DFT results

With HSE06 hybrid DFT, we obtain for VO(AsO4) [P21/c] a calculated energy band gap of 3.98 eV.
Calculations on HfGeTe4 [Cmc2_1] with vdW-DF3-opt2 yield a volume per atom of 29.1 Å³/atom. Experiment gives it a volume of 29.03 Å³/atom (290 K, diffraction).
With r2SCAN meta-GGA, we obtain for AgCuZnSnTe4 [I-4] a formation enthalpy of -0.27 eV/atom.
With r2SCAN meta-GGA, we obtain for TaRu5Si4 (tantalum ruthenium silicide) [R-3m] a formation enthalpy of -0.58 eV/atom.
With r2SCAN+rVV10, we obtain for a neutral Ga vacancy in Ga2Te3 [Cc] (Ga-rich) a ΔEf of 1.95 eV.
With r2SCAN meta-GGA, we obtain for ScZr intermetallic [P-6m2] a formation enthalpy of 0.03 eV/atom.
Calculations on Zr6ON [R32] with DFT (PBEsol) yield a shear modulus G of 65 GPa and a Young's modulus E of 170 GPa.
Calculations on the (10-14) surface plane of Pb2SbI [R-3m] with r2SCAN+rVV10 yield a surface energy per unit area of 0.35 J/m^2.